Calculated properties

r²SCAN run on ReBeP (I4mm) finished: mass density = 11.09 g/cc, decomposition energy ΔEd (compound minus competing phases) = 7 meV atom⁻¹, cohesion energy = 5.32 eV atom⁻¹, DOS at the Fermi level = 0.08 per eV per atom
PBE run on AgRhO3 (Im-3) finished: ΔEf = -0.40 eV atom⁻¹
r²SCAN+U run on NiFeO(AsO4) (P4_122) finished: net magnetization = 0.00 Bohr magnetons per atom
r²SCAN run on FeCo2Ir2 (P6_3/mmc) finished: mass density = 14.69 g/cc, cohesion energy = 5.68 eV atom⁻¹, DOS at the Fermi level = 0.688 per eV per atom
r²SCAN run on CsNaV2O6 (P-1) finished: net magnetization = 0.00 Bohr magnetons per atom
r²SCAN+U run on MgCoO2 (C2/c) finished: volume per atom = 9.5 Å³ per atom
r²SCAN+rVV10 run on Cs2AgCuCl6 (Fm-3m) finished: largest site-resolved magnetic moment = 0.36 μB, saturation magnetization = 0.00 T, modulus of the electron spin polarization P(EF) = 0.0 %, energy change from FM to the most stable non-FM ordering = -4 meV per magnetic atom
r²SCAN+U run on VReCl6 (R-3) finished: ΔEf = -1.08 eV atom⁻¹
r²SCAN+rVV10 run on Rb2CO3 (Pnma) finished: volume per atom = 17.2 Å³ per atom [experiment: volume = 19.13 Å³/atom (diffraction)]
r²SCAN run on Cu4O3 (I4_1/amd) finished: volume per atom = 11.8 Å³ per atom [experiment: volume = 12.09 Å³/atom (diffraction)]
r²SCANh run on KNO2 (Cm) finished: volume per atom = 18.0 Å³ per atom [experiment: volume = 18.41 Å³/atom (diffraction)]
r²SCAN+U run on MnFe2TcO6 (P-1) finished: net magnetization = 0.20 Bohr magnetons per atom